formula & space group & case & method & result & measured \\
\hline
Na$_{2}$GeO$_{3}$ & Cm & Ga substituting for Ge, 1/6 substitution & PBEsol & lattice constant a 6.304 Å; lattice constant b 10.81 Å; lattice constant c 4.935 Å; mean distance from the doped site to its 4 nearest neighbours 1.846 Å; change in volume per atom 0.727 % & - \\
CsCl & Pm-3m & Se substituting for Cl, 1 in 16 & LDA & lattice constant a 3.980 Å; mean distance from the doped site to its 8 nearest neighbours 3.502 Å; change in volume per atom 1.041 % & - \\
Li$_{2}$TaNbO$_{6}$ & R3 & Co substituting for Li (site 1 of 2), 1/8 substitution & PBEsol & lattice constant a 5.119 Å; lattice constant c 13.84 Å; mean distance from the doped site to its 6 nearest neighbours 2.114 Å; change in volume per atom -0.230 % & - \\
SnSi$_{2}$ & Cm & P substituting for Si (site 6 of 8), 4.17% P-doped & r2SCAN & lattice constant a 13.62 Å; lattice constant b 4.109 Å; lattice constant c 11.58 Å; mean distance from the doped site to its 4 nearest neighbours 2.462 Å; change in volume per atom -0.225 % & - \\
alpha-Li$_{3}$N & - & - & PBEsol & lattice constant a 3.610 Å; lattice constant c 3.849 Å; density 1.332 g/cm³; mean distance to the nearest neighbour 2.004 Å; mean distance from N to its 8 nearest neighbours 2.044 Å & a = 3.658, c = 3.873 Å (time-of-flight powder neutron diffraction), density 1.27 g/cm³ (hexagonal, 298 K) \\
HfZrS4 & P-3m1 & Sb substituting for S (next to 3 Hf), 1 in 16 & r²SCAN+D3(BJ) & lattice constant a 3.643 Å; lattice constant c 11.98 Å; mean distance from the doped site to its 3 nearest neighbours 2.934 Å; change in volume per atom 2.215 % & - \\
Sn4S7Te & R3m & Bi substituting for Sn (next to 6 S), 1 in 8 & PBEsol & lattice constant a 7.487 Å; lattice constant c 18.29 Å; mean distance from the doped site to its 6 nearest neighbours 2.777 Å; change in volume per atom 1.385 % & - \\
La$_{5}$YO$_{9}$ & P3m1 & - & PBEsol & lattice constant a 3.870 Å; lattice constant c 18.00 Å & - \\
Pb$_{5}$S$_{4}$Se & Immm & - & PBE & lattice constant a 4.276 Å; lattice constant b 6.056 Å; lattice constant c 21.39 Å; density 7.455 g/cm³; mean distance to the nearest neighbour 3.002 Å; shortest distance between two atoms 2.989 Å & - \\
YAl2N3 & P-3m1 & - & PBE & lattice constant a 3.106 Å; lattice constant c 7.554 Å & - \\
VMoCo2Si2 & P-4m2 & - & PBE & lattice constant a 3.876 Å; lattice constant c 5.487 Å & - \\
Pb3C2Ge & P3m1 & - & PBE & lattice constant a 3.975 Å; lattice constant c 10.27 Å & - \\